Simulation summary

| Formula | Space group | Case | experiment | Method | Computed band gap [eV] |
|---|---|---|---|---|---|
| monoclinic CdHg3Mg4S2Se6 | Cm, monoclinic | uniaxial strain ε = +2% along [010] | - | GW (G0W0 from r²SCAN) | 1.0 |
| triclinic CuV2O6 | P-1, triclinic | uniaxial strain ε = +2% along [001] | - | DFT-HSE06 | 3.5 |
| rutile SnO2 | P42/mnm | -2.25% biaxial strain in the (100) plane, other dimensions held | unstrained SnO2 (P42/mnm): band gap 3.6 eV (bulk) | DFT-HSE06 | 3.5 |
| orthorhombic Ba3ZnAlSn2 | Imm2, orthorhombic | - | - | vdW-DF-cx | 0.0 |
| rhombohedral Hg3BeS4 | R3m, rhombohedral | - | - | DFT-HSE06 | 1.0 |
| lithium niobate-type ZnGeO3 | - | -2.4% (11-20) biaxial strain, out-of-plane dimension fixed | - | DFT-PBEsol | 2.1 |
| trigonal Hg3Mg5S7Se | P3m1, trigonal | +2% (0001) biaxial strain, out-of-plane dimension fixed | - | PBE0@PBE | 2.1 |
| orthorhombic Ba3Ni | Cmmm, orthorhombic | - | - | DFT-r2SCAN | 0.0 |
| rhombohedral Bi2Te3 | R-3c, rhombohedral | - | Bi2Te3 (rhombohedral tetradymite, R-3m): band gap 0.13 eV (earlier experiments) | B1WC | 1.0 |
| hexagonal Hf5Ga4 | P63/mcm, hexagonal | lattice fixed to that of Hf5Al4 | - | DFT-PBEsol | 0.0 |
| trigonal SrMgZnF6 | P312, trigonal | under biaxial strain of +1% in the (0001) plane | - | DFT-HSE06 | 7.7 |
| trigonal ZrCo2As2 | P-3m1, trigonal | lattice fixed to that of ZrCo2P2 | - | DFT-PBEsol | 0.0 |
| rhombohedral InGa6P3As4 | R3m, rhombohedral | +3% (0001) biaxial strain, out-of-plane dimension fixed | - | DFT-PBEsol | 0.3 |
| hexagonal B2Cl3I3 | P-6, hexagonal | at p = 1.5 GPa | - | HSE06+D3 | 3.4 |
| monoclinic C4H4N8 | P21/c, monoclinic | - | - | DD-RSH-CAM | 5.2 |
| monoclinic Cd6S2SeTe3 | Cm, monoclinic | +2% (001) biaxial strain, out-of-plane dimension fixed | - | DFT-PBEsol | 0.3 |